We ran r2SCAN on silver perrhenate in I4$_1$/a (remark: without LO-TO splitting) and found that its highest-frequency Γ mode without LO–TO splitting is 953 cm⁻¹. Measurements on it find a highest zone-centre phonon of 943 cm⁻¹ (powder, Raman). We ran HSE06 on Ba$_4$Zr$_3$TiO$_{12}$ in P4/mmm (remark: without LO-TO splitting) and found that its highest-frequency Γ mode without LO–TO splitting is 728 cm⁻¹. When rhombohedral lanthanum aluminate is calculated with r²SCAN0 (remark: without LO-TO splitting), the highest-frequency Γ mode without LO–TO splitting is 795 cm⁻¹. We ran r²SCAN+U on ZrV3O9 in C2/c (remark: without LO-TO splitting) and found that its highest-frequency Γ mode without LO–TO splitting is 1018 cm⁻¹.